PET-OMat-S (machine-learned potential) gives GaIn3As2BiSb (Cm) a min. optical phonon freq. at Γ (imag. as negative) of 25.89 cm⁻¹.
rVV10 predicts that Ge2As2Te5 (P-3m1) (under uniaxial strain of -2.25% in the [11-20] direction) has a min. optical phonon freq. at Γ (imag. as negative) of -78.01 cm⁻¹.
r2SCAN gives BaPd2Sn2 (C2/m) (under uniaxial strain of +2.4% in the [100] direction) a min. optical phonon freq. at Γ (imag. as negative) of 52.96 cm⁻¹.
r2SCAN predicts that epsilon-TaN (P-62m) has a min. optical phonon freq. at Γ (imag. as negative) of 149.3 cm⁻¹.
r2SCAN+D3(BJ)-ATM predicts that AgAlS2 (P-4m2) (P = 1 GPa) has a min. optical phonon freq. at Γ (imag. as negative) of 63.24 cm⁻¹, a relative permittivity εr (electronic contribution, averaged over directions) of 5.311, a directionally averaged long-wavelength refractive index of 2.304 and a refractive index difference ne − no of 0.141. Measurements on AgAlS2 (chalcopyrite, I-42d) at ambient pressure find a refractive index of 2.3.
r2SCAN+rVV10 gives Hf2ZrS3Te3 (P3m1) a min. optical phonon freq. at Γ (imag. as negative) of 17.63 cm⁻¹.
r2SCAN+rVV10 predicts that 2H-MoTe2 (P63/mmc) has a min. optical phonon freq. at Γ (imag. as negative) of 23.74 cm⁻¹, an orientation-averaged phonon thermal conductivity at 300 K of 18.66 W/m·K, a phonon thermal conductivity perpendicular to the c-axis at 300 K of 26.86 W/m·K and an average κL at 300 K (isotopically pure) of 19.99 W/m·K. Experiment gives it a thermal conductivity of 2.5 W/(m K) (single crystal, along c, 300 K, TDTR) and a thermal conductivity of 19 W/(m K) (single crystal, in the basal plane, 300 K, beam-offset TDTR).
r2SCAN gives InAl3AsSb3 (Amm2) a min. optical phonon freq. at Γ (imag. as negative) of 48.01 cm⁻¹, an orientation-averaged phonon thermal conductivity at 300 K of 23.28 W/m·K and an average κL at 300 K (isotopically pure) of 23.60 W/m·K.
vdW-DF2 gives CsRbLi4BiSb (Pmm2) (P = 8 GPa) a min. optical phonon freq. at Γ (imag. as negative) of 52.30 cm⁻¹.
PET-OMat-S (machine-learned potential) gives Hf2CSn MAX phase (shear strain of +4.5% between the [1-100] and [0001] directions) a min. optical phonon freq. at Γ (imag. as negative) of 48.02 cm⁻¹.
PBEsol gives LaYPd2 (Fm-3m) a min. optical phonon freq. at Γ (imag. as negative) of 47.61 cm⁻¹.
PBEsol gives RbNaCdS2 (I-4m2) a min. optical phonon freq. at Γ (imag. as negative) of 38.01 cm⁻¹, a relative permittivity εr (electronic contribution, averaged over directions) of 4.683 and a directionally averaged long-wavelength refractive index of 2.164.
PBEsol predicts that Sc2O2Se (P-3m1) has a min. optical phonon freq. at Γ (imag. as negative) of 149.8 cm⁻¹, a relative permittivity εr (electronic contribution, averaged over directions) of 7.319, an orientation-averaged phonon thermal conductivity at 300 K of 12.52 W/m·K, a phonon thermal conductivity perpendicular to the c-axis at 300 K of 13.38 W/m·K, a κL along the c axis at 300 K of 10.79 W/m·K and an average κL at 300 K (isotopically pure) of 12.95 W/m·K.
PET-MAD-S 1.6+D3(BJ) (machine-learned potential) gives RbLiCdS2 (I-4m2) a min. optical phonon freq. at Γ (imag. as negative) of 56.26 cm⁻¹.
rev-vdW-DF2 gives InN (shear strain of +4.5% between the [1-100] and [0001] directions) a min. optical phonon freq. at Γ (imag. as negative) of 78.82 cm⁻¹.
r2SCAN gives half-Heusler MgPtSb (+1% biaxial (110) strain at constant perpendicular cell length) a min. optical phonon freq. at Γ (imag. as negative) of 126.0 cm⁻¹.